Calculated properties

| Crystal | Space group | System | Theory | Remark | Result | observed |
|---|---|---|---|---|---|---|
| tetragonal SrBe<sub>2</sub>P<sub>2</sub> | I4/mmm, no. 139 | - | SOGGA11 | - | calculated E<sub>g</sub> (direct) 0.982 eV | - |
| rhombohedral CuCNSe | R3m, no. 160 | fixed CuCNS cell | DD-r2SCANH | - | calculated band gap 3.18 eV | - |
| trigonal BaInGe | P3m1, no. 156 | - | r2SCAN | - | resistivity ρ at 300 K 87.0 micro-ohm cm | - |
| CaZn3S4 | Amm2 | - | r2SCAN+D3(BJ) | - | average high-frequency dielectric constant 5.034; n<sub>∞</sub> (orientational average) 2.244 | - |
| B1 BeO | - | - | r2SCAN | - | E − E<sub>ZB</sub> 494.3 meV per atom | - |
| cubic Ti<sub>2</sub>WNi | Fm-3m, no. 225 | - | HSEsol+SOC | - | bulk modulus B 199 GPa | - |
| SnSTe | C2/m | - | r2SCAN+rVV10 | - | D(E) averaged from about 0.2 eV below to about 0.2 eV above E<sub>F</sub> 0.161 states/eV per atom | - |
| orthorhombic Rb<sub>2</sub>K<sub>2</sub>SeS | Pmn2<sub>1</sub>, no. 31 | +1% equibiaxial strain in (010) | PET-OMat-S (machine-learned potential) | - | strain energy E<sub>s</sub> 0.778 meV per atom; mean biaxial stress (tension positive) 0.337 GPa | - |
| tetragonal BaAuAl<sub>2</sub>Ge | I4mm, no. 107 | - | PBEsol | - | mean atomic volume 21.8 Å³ per atom | - |
| rock-salt TaC | - | +4.5% strain along [110], no Poisson relaxation | r2SCAN | - | average nearest-neighbor distance ⟨d<sub>NN</sub>⟩ 2.231 Å; shortest bond length from C to its first coordination sphere 2.231 Å; longest C–neighbour distance in the first coordination sphere 2.282 Å | - |
| trigonal VInAsF<sub>6</sub> | P3, no. 143 | - | LDA | - | largest single-site spin moment (m<sub>max</sub>) 2.989 μ_B | - |
| monoclinic SnZrS<sub>3</sub>Se | Cm, no. 8 | - | HSE06+D3(BJ) | - | calculated E<sub>g</sub> (direct) 1.249 eV | - |
| rock-salt BaO | Fm-3m | +2.4% uniaxial strain along [001] | DSH | - | calculated E<sub>g</sub> (direct) 4.575 eV | unstrained BaO (NaCl type, Fm-3m): smallest direct gap = 3.98 eV (single crystal, 2 K, direct gap at X point) |
| rhombohedral SiP | R-3m, no. 166 | - | HSE06+D3(BJ) | - | calculated band gap 1.05 eV | SiP (Cmc21): band gap = 1.71 eV |
| monoclinic Zr<sub>8</sub>AgAuIn<sub>2</sub> | C2/m, no. 12 | +1% equibiaxial strain in (001) | PET-MAD-S 1.6 (machine-learned potential) | doubtful: it relaxed to a cell whose proportions differ from the given one's by over 8%; without LO-TO splitting | highest Γ-point phonon frequency 200 cm^-1 | - |
| cubic NaPbIrH<sub>6</sub> | F-43m, no. 216 | - | vdW-DF-cx | - | mean atomic volume 11.4 Å³ per atom | - |
| rhombohedral ordered Cd<sub>0.75</sub>Hg<sub>0.25</sub>Se | R3m, no. 160 | - | HSE06 | - | lowest zone-center optical phonon frequency (negative if imaginary) 24.05 cm^-1 | - |
| orthorhombic ordered CsBr<sub>0.75</sub>I<sub>0.25</sub> | Cmmm, no. 65 | - | PBEsol | - | bulk modulus B 12 GPa | - |
| tetragonal NbAuAl | I4mm, no. 107 | - | PBEsol | - | bulk modulus B 170 GPa | - |
| orthorhombic CsMgAgO<sub>2</sub> | Cmme, no. 67 | - | r2SCAN | - | mean atomic volume 19.3 Å³ per atom | - |
| SrCa4CdS6 | C2/m | - | HSE06 | - | calculated band gap 3.70 eV | - |
| rhombohedral GaAl<sub>4</sub>PSb<sub>4</sub> | R3m, no. 160 | - | HSE06 | - | heat of formation -0.31 eV per atom | - |
| monoclinic Hf<sub>2</sub>Nb<sub>7</sub> | C2/m, no. 12 | - | SG4 | - | mean atomic volume 18.3 Å³ per atom | - |
| hexagonal Ru<sub>3</sub>Ni<sub>3</sub>Ge<sub>2</sub>Si | P-62m, no. 189 | - | r2SCAN | - | mean atomic volume 12.4 Å³ per atom | - |
| tetragonal NbWMo<sub>2</sub>Si<sub>8</sub> | P4/mmm, no. 123 | - | PET-OMat-S (machine-learned potential) | - | lowest zone-center optical phonon frequency (negative if imaginary) 94.84 cm^-1 | - |
| orthorhombic ordered Sc<sub>0.4</sub>In<sub>0.6</sub>N | Imm2, no. 44 | - | TASK | - | conduction-band effective mass 0.31 mₑ | - |
| orthorhombic HfNbMo<sub>2</sub>C<sub>4</sub> | Cmmm, no. 65 | - | PBEsol | - | bulk modulus B 319 GPa | - |
| orthorhombic Pt<sub>4</sub>CuAgGa<sub>2</sub> | Cmmm, no. 65 | - | PET-OMat-S (machine-learned potential) | doubtful: the cell and its end members may not have kept one structure | mixing energy relative to Pt<sub>2</sub>CuGa and Pt<sub>2</sub>AgGa in the I4/mmm structure 9.558 meV per atom | - |
| orthorhombic Ti<sub>2</sub>ZnGe<sub>3</sub> | Amm2, no. 38 | -2% equibiaxial strain in (100) | PET-OMAD-S (machine-learned potential) | - | lowest zone-center optical phonon frequency (negative if imaginary) 92.36 cm^-1 | - |
| PbO | Imm2 | - | PBEsol | - | calculated E<sub>g</sub> (direct) 1.342 eV | PbO (P4/nmm): smallest direct gap = 2.84 eV (300 K, optical absorption) |
| monoclinic La<sub>6</sub>AsP<sub>3</sub>Se<sub>2</sub> | C2, no. 5 | under biaxial strain of +2.4% in the (100) plane, other dimensions fixed | r2SCAN | - | D(E) averaged from about 0.4 eV below to about 0.4 eV above E<sub>F</sub> 0.357 states/eV per atom; strain energy E<sub>s</sub> 16.47 meV per atom; mean biaxial stress (tension positive) 3.683 GPa | - |
| tetragonal ZrSnO<sub>4</sub> | I-4m2, no. 119 | +0.8% equibiaxial strain in (001) | PBEsol | without LO-TO splitting | highest Γ-point phonon frequency 675 cm^-1 | - |